Computed values

When SrSc2Si2 (space group P4mm, no. 99) is calculated with DFT (PBE), the theoretical band gap Eg is 0.4 eV.
We ran DFT (PBE) on manganese gallium nitride (Mn3GaN) (space group Pm-3m, no. 221) (non-spin-polarized) and found that its mean atomic volume is 11 A^3/atom. Experimentally, Mn3GaN (Pm-3m) has a volume of 11.85 Å³/atom (diffraction).
We ran DFT (r2SCAN) on Co2Sb2O7 (space group Fd-3m, no. 227) and found that its theoretical k-mesh bandgap (can be wider than the actual bandgap, values under 0.1 eV given as 0) is 0.65 eV.
We ran DFT (PBE) on TiNb2N3 (space group Immm) (-2% uniaxial strain along [001]) and found that its electronic density of states near the Fermi level (within about 0.2 eV) is 0.464 states/eV per atom, its ΔE vs. the undeformed cell is 4.343 meV/atom and its stress along the uniaxial loading direction (positive for tension) is -6.481 GPa.